Simulation summary

Q: What does r2SCAN meta-GGA give for trigonal Ba24Pt3HfTi20O72 in P3m1?
A: The ρ is 6.37 g/cm³, the E_compound − E_competing phases is 6 meV/atom and the atomisation energy per atom is 6.30 eV/atom.

Q: What does r2SCAN meta-GGA give for a (001)-oriented surface of tetragonal magnesium hafnium nitride (MgHf4N5) in I4/m?
A: The F adsorption energy (r2SCAN) is -2.77 eV.

Task: estimate the r²SCAN+rVV10 result for NaRhSe2 in R-3m.
Answer: ΔEf -0.83 eV/atom

Task: estimate the r²SCAN+rVV10 result for tetragonal Li2CdSiSe4 in I-42m.
Answer: ρ 4.15 g/cm³, E_compound − E_competing phases 8 meV/atom and atomisation energy per atom 3.47 eV/atom

Task: estimate the HSE06 hybrid DFT result for trirutile nickel tantalate.
Answer: maximum local moment m_max 1.73 μ_B, magnetization 0.00 T and energy advantage of parallel spin alignment over the best alternative arrangement -3 meV per magnetic atom
Experiment gives it an ordered moment of 1.6 μB (for Ni, 1.5 K, neutron powder diffraction).

Task: estimate the r²SCAN+rVV10 result for a (311)-oriented surface of cubic lithium cadmium antimonide (Li2CdSb) in Fm-3m.
Answer: work function Φ 3.61 eV

Task: estimate the r²SCAN+rVV10 result for the (10-1) surface of RuIn3Al8Sb12 in P1 (remark: may be polar).
Answer: E_surf 0.77 J/m^2

Q: What does r2SCAN meta-GGA give for monoclinic Ca-Au compound CaAu6 in C2/c?
A: The magnetic moment per atom is 0.00 μB per atom.

Q: What does r²SCAN+rVV10 give for monoclinic SrGeSe2 in P2_1/c?
A: The ΔEf is -1.25 eV/atom.

Task: estimate the r²SCANh result for monoclinic lead magnesium zinc sulfide (PbMg7Zn16S24) in Pm.
Answer: ΔEf -1.17 eV/atom

Task: estimate the r2SCAN meta-GGA result for monoclinic bismuth scandium tantalum oxide (BiSc15Ta16O64) in C2.
Answer: magnetic moment per atom 0.00 μB per atom

Q: What does r2SCAN meta-GGA give for a (210)-oriented surface of orthorhombic dinickel silicide in Pnma (remark: on (210), O next to Si, H to Ni)?
A: The kinetic barrier to dissociation of surface-bound H2O with the r2SCAN meta-GGA is 0.72 eV, the dissociative adsorption barrier of gas-phase H2O (r2SCAN) is 0.29 eV, the r2SCAN dissociative adsorption energy of H2O (adjacent fragments) is -1.31 eV and the H2O dissociation TS energy (r2SCAN) is 0.286 eV.

Q: What does r2SCAN meta-GGA give for tetragonal Be15TlGe16P32 in P-4?
A: The ΔEf is -0.29 eV/atom.

Q: What does the study of doping limits (r²SCAN, against HSE06's band edges) give for tetragonal magnesium gallium aluminum oxide (MgGaAlO4) in P4_122?
A: The p-type doping limit above the VBM is 2.19 eV and the E_CBM − E_pin for n-type doping is 0.59 eV.

Q: What does r2SCAN meta-GGA give for the (112) surface of TaRu2 in Pnma?
A: The E_surf is 3.01 J/m^2.

Task: estimate the HSE06 hybrid DFT result for InAlSe3 in P61.
Answer: calculated lowest direct bandgap 2.72 eV and calculated electronic band gap Eg with SOC included 2.57 eV

Task: estimate the HSE06 with spin-orbit coupling where it matters, at 300 K result for orthorhombic scandium aluminum nitride (ScAlN2) in Pna2_1.
Answer: m*_DOS,e (HSE06) 2.36 mₑ

Task: estimate the r²SCAN+rVV10 result for InSiAs in Imm2.
Answer: ρ 4.80 g/cm³, E_compound − E_competing phases 93 meV/atom and atomisation energy per atom 3.66 eV/atom

Task: estimate the r2SCAN meta-GGA result for a (012)-oriented surface of orthorhombic ZnSiAsP in I2_12_12_1.
Answer: E_surf 0.89 J/m^2

Task: estimate the r2SCAN meta-GGA result for CsZr2(AsO4)3 in R-3c.
Answer: calculated VBM–CBM gap 5.39 eV

Task: estimate the HSE06+D3 result for monoclinic SrAlSiN3 in P2_1.
Answer: V/N 11.8 Å³ per atom

Task: estimate the r2SCAN meta-GGA result for the He_i defect in monoclinic hafnium zirconium carbide (Hf5ZrC4) in C2/m.
Answer: binding energy of an extra helium atom to the host lattice -2.43 eV, ΔV_rel(He_i) 5.1 Å³ and change in total magnetic moment of the cell on adding one He atom 0.00 μ_B

Task: estimate the r²SCAN+rVV10 result for bcc tantalum (spin-restricted).
Answer: V/N 17.9 Å³ per atom
Measurements on Ta (Im-3m) find a volume of 18.01 Å³/atom (diffraction).

Task: estimate the r2SCAN meta-GGA result for a (111)-oriented surface of tetragonal praseodymium nickel boride (PrNiB4) in I4/mmm (remark: on (111), with the saddle 0.58 eV below the gas).
Answer: dissociative adsorption barrier of gas-phase H2S (r2SCAN) 0.00 eV